{"formula": "CsCl-type CsAu", "sg": "Pm-3m", "case": "at 6 GPa", "measured": "CsAu (Pm-3m) at ambient pressure: volume 38.60 Å³/atom (293 K, diffraction)", "xc": "DFT-r2SCAN", "volume [Å³/atom]": 31.0}
{"formula": "Pb4FeRuTa2O12", "sg": "I4/mmm, tetragonal", "xc": "DFT-PBEsol", "volume [Å³/atom]": 12.7}